First-principles data

YCoC₂ (No. 38) | DFT (r2SCAN) | min. plasma freq. over all directions 1.93 eV | largest principal plasma frequency 2.31 eV | RMS Fermi velocity v_F,rms 2.42 10⁵ m/s | ρ_0λ 28.9 10⁻¹⁶ Ω m² | best-axis resistivity scaling figure of merit ρ_0 × λ 22.0 10⁻¹⁶ Ω m² | (ρλ)_max (worst axis) 35.1 10⁻¹⁶ Ω m²
BaMgIn₃ (No. 119) | r²SCAN+rVV10 | magnetic moment 0.00 μB/atom
Sc2WO6 (Pnma) | DFT (r2SCAN) | electronic contribution to the dielectric constant 4.92 | lowest zone-center optical phonon frequency 85 1/cm | frequency of the highest optical mode at the Γ point (LO–TO splitting included) 863 1/cm | mean infrared-active phonon frequency 266 1/cm
CsGeTaS₅ (No. 2) | r²SCAN+rVV10 | average volume per atom 25.9 Å3/atom
LiI (No. 129) | HSE06+D3 | calculated direct gap E_g^dir 4.88 eV | mass density 3.95 g/cm³ | energy above the convex hull of competing phases 57 meV atom⁻¹ [experiment: LiI (Fm-3m): band gap 6.4 eV, density 4.08 g/cm³ (298 K, Eu-activated)]
Ca₂Te₃O₈ (No. 15) | hybrid DFT (HSE06) | formation energy -1.76 eV/atom
K2ZnTiSe4 (I-4) | r²SCAN+rVV10 | mass density 3.61 g/cm³ | energy above the convex hull of competing phases 72 meV atom⁻¹ | atomization energy per atom 3.63 eV/atom
Bi₂HgSnF₅ (No. 2) | DFT (r2SCAN) | mass density 7.62 g/cm³ | energy above the convex hull of competing phases 55 meV atom⁻¹ | atomization energy per atom 3.32 eV/atom
LaSeF (No. 194) | a symmetry test for piezoelectricity | abs(d_33) 0.0 pC/N | largest squared coupling factor of the longitudinal thickness mode 0.0 % | maximum longitudinal piezoelectric strain coefficient 0.0 pC/N | highest longitudinal piezoelectric stress constant 0.00 C m⁻² | highest e31,f of a substrate-clamped film 0.00 C m⁻² | piezoelectric voltage coefficient g_33 along the direction of its maximum 0 mV m/N
Ga (No. 166) | DFT (r2SCAN) | mass density 6.26 g/cm³ | atomization energy per atom 2.74 eV/atom | density of states at the Fermi level 0.32 per eV per atom [experiment: Ga (Cmce): density 5.9 g/cm³ (298 K, rounded value); Ga (orthorhombic, Cmce): cohesive energy 2.81 eV per atom]
NaLi₂Sb (No. 225) | a calculation of effective masses (r²SCAN on HSE06's structure, without spin-orbit coupling) | smallest principal effective mass of holes 0.42 m_0 | effective hole mass m_h* along the direction of largest mass 0.42 m_0 | separation ΔE between the top valence band and the next lower band at the hole band edge 0.00 eV | closest approach in energy of the next band to the lowest conduction band in the vicinity of the CBM 1.64 eV | smallest energy separation to the next band among states near the valence band maximum 0.00 eV
ZnGeSe₂ (No. 156) | hybrid DFT (HSE06) | calculated direct gap E_g^dir 1.87 eV